DFT results

WC run on B2 ZrRu [Pm-3m] finished: cell volume per atom = 17.0 Å³ per atom [expt.: volume = 17.16 Å³/atom (diffraction)]
GGA-PBEsol run on Hf3SiO8 [P2/m] finished: cell volume per atom = 11.3 Å³ per atom
LDA run on SrCaNb2O6 [P4/mmm] finished: cell volume per atom = 12.5 Å³ per atom
GGA-PBE run on Si2CGe [P3m1], at 4 GPa finished: cell volume per atom = 15.0 Å³ per atom